Calculated properties

NaCl-type YS (under uniaxial strain of +1% in the [110] direction) was studied in PET-OMat-S (machine-learned potential) (remark: without LO-TO splitting), where its top optical phonon equals 282 cm-1.
hexagonal Li₃Sb in P6₃/mmc was studied in r2SCAN meta-GGA, where its mean electron mass equals 0.29 m_e.
Within PET-OMAD-S (machine-learned potential), stishovite (SiO₂) (ε = -3.6% along [110], all other strain components zero) is found to have an energy relative to the unstrained cell of 21.59 meV/atom and a uniaxial stress, positive in tension of -26.01 GPa.
Within GGA-PBE, P2 Re1 in P6₃/mmc is found to have a density of states within about 0.2 eV of the Fermi level of 0.452 states/eV per atom.
Within DFT-LDA, cubic CdSe in F-43m is found to have a calculated band gap of 0.54 eV. In the lab, it shows a band gap of 1.7 eV (sphalerite, 300 K, direct).
Within r2SCAN+D4, Ba3 K1 in Fm-3m is found to have a density of states within about 0.4 eV of the Fermi level of 1.520 states/eV per atom.
zircon-type YAsO₄ was studied in GGA-PBEsol, where its volume equals 13.2 Å³/atom. Measurements on it find a volume of 12.40 Å³/atom (diffraction).
Within GGA-PBE, rock-salt CaS (-1.5% (001) biaxial strain) is found to have a volume of 22.9 Å³/atom. When unstrained CaS (Fm-3m) is measured, the volume is 23.03 Å³/atom (diffraction).